First-principles data

crystal	symmetry	case	theory	remark	result	measured
Ca2Ta2O7	Fd-3m	-1.5% uniaxial strain along [111]	DFT (PBEsol)	-	cell volume per atom 12.7 Å^3/atom	unstrained Ca2Ta2O7 (Fd-3m): volume = 12.67 Å³/atom (diffraction)
Ga4AlBN6	No. 146	+2% uniaxial strain along [0001]	HSE06 hybrid DFT	-	calculated band gap 3.86 eV	-
intermetallic Zr2Au3	No. 129	-	HSE06 hybrid DFT	-	near-Fermi-level density of states (DOS, window half-width ≈ 0.2 eV) 0.312 states/eV per atom	-
SrSb2SnO6	No. 146	+4.5% uniaxial strain along [0001], other dimensions held	r2SCAN meta-GGA	doubtful	calculated minimum vertical band gap 3.703 eV	-
zinc mercury oxide Zn4HgO5	No. 87	-	MACE-MPA-0 (machine-learned potential)	-	bulk modulus B0 137 GPa	-
Ga4P3As	No. 156	-1% biaxial strain in the (11-20) plane	DFT (PBEsol)	doubtful	average electronic part of the relative permittivity 10.84; n∞ (orientational average) 3.292	-
lanthanum gallium aluminum germanide La2GaAl2Ge	No. 187	-0.5% biaxial strain in the (0001) plane	HSE06 hybrid DFT	-	near-Fermi-level density of states (DOS, window half-width ≈ 0.2 eV) 0.367 states/eV per atom; elastic strain energy 0.686 meV atom⁻¹; average of the two in-plane principal stresses (tension taken as positive) -0.974 GPa	-
zirconium platinum oxide ZrPt2O6	No. 162	-	DFT (PBEsol)	-	cell volume per atom 11.4 Å^3/atom	-
KNbO3	Amm2	+1.6% biaxial strain in the (010) plane	DFT-LDA	-	average electronic part of the relative permittivity 5.326; n∞ (orientational average) 2.308	unstrained KNbO3 (Amm2): electronic permittivity = 4.69, refractive index = 2.33 (at 633 nm)
tin hafnium oxide Sn2HfO4	No. 135	-	r2SCAN meta-GGA	-	ΔHf -2.35 eV/atom	-
ZnWN2	P63/mmc	-2.25% biaxial strain in the (10-10) plane	DFT (PBEsol)	-	cell volume per atom 9.5 Å^3/atom	-
strontium magnesium hydride SrMg2H6	No. 123	at 16 GPa	MACE-MPA-0 (machine-learned potential)	without LO-TO splitting	top zone-centre optical mode 2324 1/cm	-
lanthanum zinc germanide LaZn2Ge2	No. 164	-	optB88-vdW	-	cell volume per atom 22.5 Å^3/atom	-
NbAsS	No. 71	-	r2SCAN meta-GGA	-	softest optical mode frequency at q = 0 (negative if unstable) 39.90 1/cm	-
intermetallic TiIrAgCu	No. 216	-	DFT (PBEsol)	doubtful: the cell is unstable against strain in DFT	C11 167.9 GPa; C12 205.9 GPa; C44 86.64 GPa	-
BeZn3S4	I-42m	-	DFT (PBEsol)	-	ΔHf -0.89 eV/atom	-
NiSe6I2	No. 2	-	rVV10	-	ΔHf -0.15 eV/atom	-
Ir3Au	R-3m	+1% biaxial strain in the (0001) plane	DFT (PBEsol)	-	cell volume per atom 14.9 Å^3/atom	-
Ga2Al2PSb3	No. 25	on the lattice of Ga2Al2PAs3	HSE06 hybrid DFT	-	calculated band gap 0.74 eV	-
CaF2	Fm-3m	+2.25% shear strain between [001] and [110]	DFT (PBEsol)	without LO-TO splitting	top zone-centre optical mode 321 1/cm	unstrained CaF2 (fluorite, Fm-3m): highest zone-centre phonon = 323 cm⁻¹ (single crystal, 300 K, Raman spectroscopy)
scandium tungsten boride Sc2WB6	No. 191	-	RPA@r2SCAN	-	ΔHf -0.79 eV/atom	-
intermetallic Mg3Cu2In	No. 123	-	DFT-LDA	doubtful: the k-mesh, or the interpolation on it, may be too coarse; without LO-TO splitting	top zone-centre optical mode 272 1/cm	-
vanadium molybdenum oxide V2MoO8	No. 35	-2.25% uniaxial strain along [010]	DFT (PBEsol)	doubtful	average electronic part of the relative permittivity 6.176; n∞ (orientational average) 2.485	-
AgCuZnSiTe2Se2	No. 1	-	TASK	-	hole effective mass (harmonic mean over directions) 0.462 m_e	-
Ti2NbAl3	P-3m1	-	DFT-LDA	-	near-Fermi-level density of states (DOS, window half-width ≈ 0.2 eV) 0.650 states/eV per atom	-
intermetallic Mg2YPt2	No. 139	-	DFT-LDA	-	cell volume per atom 18.9 Å^3/atom	-
LaYRu2Co2B4	No. 21	-	rev-vdW-DF2	-	near-Fermi-level density of states (DOS, window half-width ≈ 0.2 eV) 0.294 states/eV per atom	-
MgZn2Se2Te	No. 156	-	BEEF-vdW	-	ΔHf -0.73 eV/atom	-
NaSrSeCl	No. 160	-	DFT (PBEsol)	-	static dielectric constant ε0 9.0	-
zirconium nitride (ZrN)	No. 194	-	DFT-LDA	-	cell volume per atom 11.5 Å^3/atom	ZrN (Fm-3m): volume = 11.99 Å³/atom (diffraction)
Li2Sc2Se3Te	No. 5	-	PET-MAD-S 1.6 (machine-learned potential)	-	ΔHf -1.53 eV/atom	-
AgCuGa2Te2S2	No. 5	-	DFT (PBEsol)	-	cell volume per atom 23.5 Å^3/atom	-